DFT results

## BrHN2Sr4 (R-3m, #166)
PBEsol results
lowest optical phonon at the zone centre (negative if imaginary): 43.27 cm⁻¹

## Cl6CsTaTl (P3m1, #156), +3% biaxial strain in the (0001) plane
TPSS results
density of states within about 0.2 eV of the Fermi level: 1.185 states/eV per atom

## B2GaIn4P7 (Imm2, #44), +3% biaxial strain in the (010) plane
PET-MAD-S 1.6+D3(BJ) (machine-learned potential) results
energy relative to the unstrained cell: 16.66 meV/atom
mean in-plane stress, positive in tension: 4.282 GPa

## BaLaMgO6Ta (F-43m, #216)
MACE-MPA-0 (machine-learned potential) results
volume: 13 Å³ per atom

## C6Ti5V (C2/m, #12), +0.75% biaxial strain in the (100) plane
r²SCAN results
longest distance from C to its first shell of neighbours: 2.186 Å
strain normal to the (100) plane: -0.375 %

## Ag2AlPdSc4 (R-3m, #166)
SevenNet-0 (machine-learned potential) results
lowest optical phonon at the zone centre (negative if imaginary): 25.61 cm⁻¹

## I6Li2Ti (P-31m, #162)
PET-OMAD-S+D3(BJ) (machine-learned potential) results
shear modulus (Hill average): 14.34 GPa
Young's modulus (Hill average): 35.69 GPa
elastic constant C11: 47.06 GPa
elastic constant C12: 15.25 GPa
elastic constant C13: 10.34 GPa
elastic constant C33: 44.02 GPa

## AuCl4Ga (P-1, #2), on the lattice of HgGaCl4
HSEsol results
calculated band gap: 3.2 eV

## AlCoIrTi (F-43m, #216)
optPBE-vdW results
bulk modulus: 197 GPa

## elemental phosphorus (R-3m, #166), at 4 GPa
rVV10 results
mean electron mass: 0.29 electron masses
expt.: P (black phosphorus, Cmce) at ambient pressure: electron mass 0.12 m_e (single crystal, cyclotron mass, field perpendicular to bc plane, 10.4 meV, cyclotron resonance)

## PtAlIn (P4/nmm)
LDA results
calculated band gap: 0.0 eV

## AlCuTi2 (Pmmm, #47)
EAM (force field) results
remark: doubtful: it relaxed to a cell whose proportions differ from the given one's by over 8%
volume: 16 Å³ per atom

## α-V2O5 (Pmmn), +4.5% shear strain between [001] and [010]
r²SCAN results
hole mass (harmonic mean over directions): 2.536 m_e
energy relative to the unstrained cell: 3.188 meV/atom
shear stress: 1.806 GPa

## CoCu3Mg2O6 (Pm, #6), spins up-up-down
LDA results
net moment: 0.0 μB per atom

## CoFe8Mn4Ni (C2, #5)
r²SCAN results
remark: doubtful: the result may owe much to the strain of another method's geometry
net moment: 2.5 μB per atom

## Au2PtSc3 (P4/mmm, #123)
PBEsol results
remark: without LO-TO splitting
top optical phonon: 257 cm⁻¹

## C6H16B2Cl4N2 (P-1), +3% biaxial strain in the (001) plane
HSE06+D3 results
volume: 10 Å³ per atom

## O9PbSi4 (C2, #5)
PBEsol results
bulk modulus: 142 GPa

## cherepanovite (rhodium monoarsenide)
r²SCAN results
lattice constant a: 5.678 Å
lattice constant b: 3.614 Å
lattice constant c: 6.092 Å
density: 9.449 g/cm³
mean distance to the nearest neighbour: 2.427 Å
shortest distance from As to its first shell of neighbours: 2.427 Å
expt.: a = 5.62, b = 3.58, c = 6 Å (diffraction, on the paper's own axes), density 9.72 g/cm³ (cherepanovite)

## Hf3Sn (Pm-3n, #223)
HSE06 results
lowest optical phonon at the zone centre (negative if imaginary): 67.51 cm⁻¹

## Br6CaSr2 (C2/m, #12), +0.75% uniaxial strain along [001]
r2SCAN+D3(BJ) results
volume: 34 Å³ per atom

## AsCu2In4PSe4 (C222, #21)
LDA results
remark: doubtful: it includes the strain energy of another functional's geometry
energy of formation: -0.3 eV per atom

## CoTi7 (Im-3m, #229)
HSE06 results
energy of formation: 0.2 eV per atom

## Ni2Si3SnSr2 (Cm, #8), +1.5% uniaxial strain along [100]
HISS results
density of states within about 0.4 eV of the Fermi level: 0.295 states/eV per atom
energy relative to the unstrained cell: 1.569 meV/atom
uniaxial stress, positive in tension: 1.707 GPa